Computed values

Compound & Symmetry & System & Functional & Remark & Result & experiment \\
\hline
orthorhombic MgAl$_2$Se$_4$ & Ama2 & - & MACE-MPA-0 (machine-learned potential) & - & B$_0$ 36 GPa & - \\
trigonal In$_3$Ga$_5$Se$_5$S$_3$ & P3m1 & - & HSE06+D3(BJ) & - & computed lowest direct bandgap 1.672 eV & - \\
trigonal strontium metaniobate (SrNb$_2$O$_6$) & P$\bar{3}$1m & (0001)-plane biaxial strain: -0.8% & SevenNet-0 (machine-learned potential) & - & V/N 14.8 Å^3/atom & unstrained SrNb2O6 (P21/c): volume 13.18 Å³/atom (diffraction) \\
Hf4MoGa & P4/mcc & - & LDA (VWN) & - & DOS within ~0.4 eV of E$_F$ 0.978 states/eV per atom & - \\
orthorhombic TiNb$_3$C$_4$ & Pmm2 & - & GGA-PBEsol & - & frequency of the lowest Γ-point optical mode (negative values denote imaginary frequencies) -94.80 cm⁻¹ & - \\
tetragonal Ta$_2$Nb$_5$ & I4/mmm & (001)-plane biaxial strain: -1% & r²SCAN & - & V/N 17.8 Å^3/atom & - \\
Ti5Co & Cmmm & - & r²SCAN & - & formation enthalpy -0.08 eV atom⁻¹ & - \\
Zn6SSeTe4 & P3m1, no. 156 & - & MACE-MPA-0 (machine-learned potential) & without LO-TO splitting & top zone-centre optical mode 269 cm⁻¹ & - \\
TaMoSi2 & R-3m & - & rVV10 & - & DOS within ~0.2 eV of E$_F$ 0.900 states/eV per atom; average v$_F$ 3.685 10⁵ m/s & - \\
tetragonal RhCo$_3$Ni$_2$Ga$_6$ & I4/mmm & (110)-plane biaxial strain: -3% & r²SCAN & - & V/N 12.0 Å^3/atom & - \\
rhombohedral cobalt aluminide (CoAl) & R$\bar{3}$m & - & DFT-LDA & - & computed energy band gap 0.00 eV & CoAl (Pm-3m): band gap 0 eV (metallic, no gap) \\
trigonal HfSn$_3$S$_6$Te$_2$ & P3m1 & - & PET-MAD-S 1.6 (machine-learned potential) & doubtful: it includes the strain energy of another functional's geometry & formation enthalpy -0.66 eV atom⁻¹ & - \\